DFT results

In the lab, undoped HgSe (F-43m) shows a band gap of 0.0 eV (zero-gap material).
Q: What does DFT-HSE06 give for As substituting for Hg in zinc-blende HgSe (F-43m) (1 in 16)?
A: The calculated largest energy gap near the Fermi level is 0.591 eV and the calculated energy of the lowest unoccupied state relative to the highest occupied state is 0.000 eV.

Task: estimate the DFT-PBEsol result for Y substituting for Sr (site 3 of 3) in BaSr7Ti8O24 (Pm-3m) (1 in 7).
Answer: calculated largest energy gap near the Fermi level 2.037 eV and calculated energy of the lowest unoccupied state relative to the highest occupied state 0.000 eV

Task: estimate the r2SCAN+D3(BJ) result for a N atom occupying a C lattice site in AuCsC2 (P4/mmm, no. 123) (1-in-32 replacement).
Answer: calculated largest energy gap near the Fermi level 1.841 eV and calculated energy of the lowest unoccupied state relative to the highest occupied state 0.000 eV

As measured, Cs2ZrCl6 (Fm-3m) has an optical gap of 4.77 eV (nanostructure, UV-visible absorption onset).
Task: estimate the DFT-r2SCAN result for a neutral Zr vacancy in Cs2ZrCl6 (Fm-3m) (36-atom cell).
Answer: calculated largest energy gap near the Fermi level 1.613 eV and calculated energy of the lowest unoccupied state relative to the highest occupied state 1.613 eV

Task: estimate the DFT-r2SCAN result for a neutral Zn vacancy (site 4 of 4) in Zn4HgS3Se2 (Imm2, no. 44) (30-atom supercell).
Answer: calculated largest energy gap near the Fermi level 1.440 eV and calculated energy of the lowest unoccupied state relative to the highest occupied state 0.000 eV

Task: estimate the DFT-HSE06 result for a neutral As vacancy (site 1 of 2) in In5As4Sb (Cm, no. 8) (30-atom supercell).
Answer: calculated largest energy gap near the Fermi level 0.337 eV and calculated energy of the lowest unoccupied state relative to the highest occupied state 0.000 eV

Task: estimate the DFT-HSE06 result for F substituting for O (next to 2 Ge and 1 Pd) in a sheet of Pd2GeO6 (1 in 30).
Answer: calculated largest energy gap near the Fermi level 2.382 eV, calculated energy of the lowest unoccupied state relative to the highest occupied state 2.382 eV, M_tot per cell 1 μB and maximum site-projected spin moment 0.564 μB

Q: What does DFT-HSE06 give for Sb substituting for P in Ga4Al2PAs5 (R3) (1 in 4)?
A: The calculated largest energy gap near the Fermi level is 1.608 eV and the calculated energy of the lowest unoccupied state relative to the highest occupied state is 1.608 eV.